First-principles data

We ran r²SCAN+rVV10 on AuS2Br [C2/m] and found that its volume is 23.1 Å³/atom.

Experimentally, KAs (P212121) has a volume of 34.11 Å³/atom (diffraction). We ran GGA-PBE on potassium arsenide (KAs) [#19] and found that its volume is 32.7 Å³/atom.

We ran r²SCAN+U on lithium aluminum vanadium oxide (Li₅Al₃V₂O₁₀) [#1] and found that its volume is 8.2 Å³/atom.

We ran r²SCAN on manganese cobalt rhodium germanide (Mn₄CoRhGe₄) [#25] and found that its volume is 14.9 Å³/atom.

We ran r²SCAN on MnCo4Ni [P-3m1] and found that its volume is 11.3 Å³/atom.

We ran r²SCAN+U on rubidium sodium manganese bromide (Rb₂NaMnBr₆) [#87] and found that its volume is 31.7 Å³/atom.

When LuPaRh₂ intermetallic [#225] is calculated with r²SCAN, the volume is 19.7 Å³/atom.

We ran r²SCANh on AgHTeO₃ [#4] and found that its volume is 14.5 Å³/atom.

When barium molybdenum rhenium arsenide (BaMoRe₂As₃) [#6] is calculated with GGA-PBE, the volume is 22.6 Å³/atom.

We ran r²SCAN+U on calcium iron oxide (CaFeO₃) [#167] and found that its volume is 10.7 Å³/atom.

Measurements on CaC2 (P-1) find a volume of 16.32 Å³/atom (diffraction). When CaC2 [Immm] is calculated with r²SCAN, the volume is 16.8 Å³/atom.

We ran r²SCAN on RhIn₄ intermetallic [#38] and found that its volume is 23.1 Å³/atom.

When zirconium platinum indium antimonide (Zr₂Pt₂InSb) [#122] is calculated with GGA-PBE, the volume is 22.0 Å³/atom.

When In (I4/mmm) is measured, the volume is 26.02 Å³/atom (diffraction). When body-centered tetragonal In is calculated with r²SCAN, the volume is 26.3 Å³/atom.

When BiSc₃O₄Cl₄ [#99] is calculated with r²SCAN+rVV10, the volume is 16.7 Å³/atom.

Measurements on V2O3 (C2/c) find a volume of 10.01 Å³/atom (diffraction). When V2O3 [C2/c] is calculated with r²SCAN+U+rVV10, the volume is 10.1 Å³/atom.

When RbTaOF₄ [#5] is calculated with r²SCAN+rVV10, the volume is 15.4 Å³/atom.

When SrLaAsTe [#160] is calculated with r²SCAN+rVV10, the volume is 33.0 Å³/atom.

Experimentally, LiMnVO4 (Cmcm) has a volume of 11.45 Å³/atom (297 K, diffraction). We ran r²SCAN+U on lithium manganese vanadium oxide (LiMnVO₄) [#24] and found that its volume is 12.4 Å³/atom.

We ran r²SCAN on BaHg3Tl [I4mm] and found that its volume is 30.2 Å³/atom.

Experimentally, ScAuSn (F-43m) has a volume of 22.04 Å³/atom (diffraction). When MgAgAs-type ScAuSn is calculated with r²SCAN, the volume is 22.5 Å³/atom.

When CsTlSn2Te6 [P1] is calculated with HSEsol, the volume is 39.0 Å³/atom.

Experimentally, K3BP2 (C2/c) has a volume of 29.20 Å³/atom (diffraction). We ran GGA-PBE on K₃BP₂ [#15] and found that its volume is 29.7 Å³/atom.

When RbMnAs (P4/nmm) is measured, the volume is 26.02 Å³/atom (diffraction). When rubidium manganese arsenide (RbMnAs) [#129] is calculated with HSE, the volume is 27.7 Å³/atom.